DFT results

DFT-LDA run on CdCN2 in R-3m finished: mean atomic volume = 12.7 Å^3/atom [experimental value: volume = 13.10 Å³/atom (diffraction)]
DFT-LDA run on BaIrS2 in Cmcm finished: mean atomic volume = 23.2 Å^3/atom
HSE06 hybrid DFT run on KAu2P in I-42d (remark: doubtful) finished: mean atomic volume = 31.7 Å^3/atom
HSE06+D3(BJ) run on LiTlBr2Cl2 in P2_1/m, 2 + 2 superlattice finished: mean atomic volume = 25.0 Å^3/atom
PET-MAD-S 1.6 (machine-learned potential) run on ZnCN2 in R-3m finished: mean atomic volume = 10.6 Å^3/atom [experimental value: ZnCN2 (I-42d): volume = 13.16 Å³/atom (293 K, diffraction)]
r2SCAN meta-GGA run on Ti2MoCu in P4/mmm finished: mean atomic volume = 15.1 Å^3/atom
DFT (PBEsol) run on Hf2ZnN in R-3m finished: mean atomic volume = 15.1 Å^3/atom
r2SCAN meta-GGA run on CuHg2BSe4 in I-4 finished: mean atomic volume = 22.5 Å^3/atom
r2SCAN meta-GGA run on CdTiAl2 in P4/mmm finished: mean atomic volume = 16.8 Å^3/atom
DFT-LDA run on ZrTiSiGe in Pmm2, 2 + 2 superlattice finished: mean atomic volume = 16.1 Å^3/atom
HSE06 hybrid DFT run on Sc2Ag2Cu2InGa in P-4m2, 1 + 1 superlattice finished: mean atomic volume = 17.2 Å^3/atom
r2SCAN meta-GGA run on MgMnSe2 in P4/nmm, 2 + 2 superlattice (remark: not the ground state) finished: mean atomic volume = 20.4 Å^3/atom